Calculated properties

| compound | space group | case | theory | remark | result | experiment |
|---|---|---|---|---|---|---|
| Cu3Mg2SbO6 | C2/m | - | DFT (r2SCAN) | - | net magnetic moment μ 0.0 Bohr magnetons per atom | - |
| Al2Cr3O12 | P21/c | - | hybrid DFT (HSE06) | - | computed bandgap 3.6 eV | - |
| HgMgSi2P4 | I-4, tetragonal | - | DD-r2SCANH with spin-orbit coupling | - | offset of the lowest direct gap above the band gap computed with DD-r²SCANH 0.02 eV | - |
| AlFe2B2 | P4/mbm, tetragonal | double counting: fixed, kelvin: 600 | r2SCAN+DMFT at 600 K with a fixed double counting, paramagnetic | - | computed paramagnetic-phase band gap from dynamical mean-field theory 0.0 eV | AlFe2B2 (Cmmm): band gap 0 eV (metallic, no gap) |
| AlCuSeS | I2_12_12_1, orthorhombic | (0 1 1) surface plane, against: water | r2SCAN+rVV10 | from the mean of two faces 0.5 eV apart | semi-local DFT ionization potential (IP) 5.52 eV; E_vac − E_CBM (semilocal DFT) 3.70 eV | - |
| Zr3LaN5 | Cmcm, orthorhombic | - | DFT (r2SCAN) | - | computed bandgap 0.5 eV | - |
| InZn3NaTe5 | P2_13, cubic | - | r2SCAN+rVV10 | - | ⟨γ⟩_Wulff 0.34 J m⁻²; flatness of the Wulff polyhedron 1; particle elongation (Gibbs–Wulff construction) 1; sphericity of the Wulff shape 0.90; formation energy of a 5 nm nanoparticle -0.495 eV/atom | - |
| SbTeSe4 | P2/m, monoclinic | - | r2SCAN+D4 | - | net magnetic moment μ 0.0 Bohr magnetons per atom | - |
| copper monoiodide | Pnma, orthorhombic | (2 0 1) surface plane | r2SCAN+rVV10 | perhaps lowered by a distortion | surface energy σ 0.3 J m⁻² | - |
| HfCuKTeSe2 | C2/m, monoclinic | - | DFT (r2SCAN) | - | D_calc 5.90 g/cc; energy above the lowest-energy combination of other phases 17 meV atom⁻¹; cohesive energy 4.23 eV/atom | - |
| Zn3Au2Rh2 | I4/mmm, tetragonal | - | DFT (r2SCAN) | - | D_calc 12.98 g/cc; energy above the lowest-energy combination of other phases 18 meV atom⁻¹; cohesive energy 3.49 eV/atom; DOS(EF) 0.28 per eV per atom | - |
| ReBiO5 | P-1, triclinic | - | r2SCAN+rVV10 | - | V/N 16 A^3/atom | - |
| VO(AsO4)·3H2O | P-4, tetragonal | - | hybrid DFT (HSE06) | - | computed bandgap 3.9 eV | - |
| caesium hafnium chloride | Fm-3m, cubic | - | r2SCAN+rVV10 | - | net magnetic moment μ 0.0 Bohr magnetons per atom | - |
| Mg13Ni4VO18 | C2 | (001) surface | r2SCAN+U | - | E_ads (H2O, metal/metalloid ion site) -0.67 eV; E_ads (CO, metal/metalloid ion site) -1.26 eV; cation-site adsorption energy of CO relative to that of H2O -0.59 eV | - |
| AlRe3Sc2 | P6_3/mmc, hexagonal | - | DFT (r2SCAN) | - | heat of formation -0.4 eV/atom | - |
| magnesium difluoride | Pnma, orthorhombic | - | r2SCAN+rVV10 | - | heat of formation -3.8 eV/atom | MgF2 (sellaite, P42/mnm): formation enthalpy -1124.2 kJ/mol (298 K) |
| Hf10Y9N20 | P-1, triclinic | - | DFT (r2SCAN) | - | V/N 13 A^3/atom | - |
| chalcopyrite lithium aluminum ditelluride | - | - | DFT (r2SCAN) | - | D_calc 3.98 g/cc; energy above the lowest-energy combination of other phases -57 meV atom⁻¹; cohesive energy 3.28 eV/atom | - |
| Ir9Si10 | P2_1/m, monoclinic | - | DFT (PBEsol) | - | V/N 15 A^3/atom | - |
| PbNi3Co15 | P-3, trigonal | - | DFT (r2SCAN) | - | ⟨γ⟩_Wulff 0.70 J m⁻²; largest {hkl} Wulff area fraction 79 %; particle elongation (Gibbs–Wulff construction) 1 | - |
| Hg2Mg2Ag3Tl5Na2S14 | C222, orthorhombic | - | DFT (r2SCAN) | - | heat of formation -0.5 eV/atom | - |
| InTa2Se4 | Pmm2 | (010) surface | r2SCAN+rVV10 | - | surface energy σ 0.2 J m⁻² | - |
| Hf22LiRb7Te48 | P1, triclinic | - | r2SCAN+rVV10 | - | heat of formation -1.0 eV/atom | - |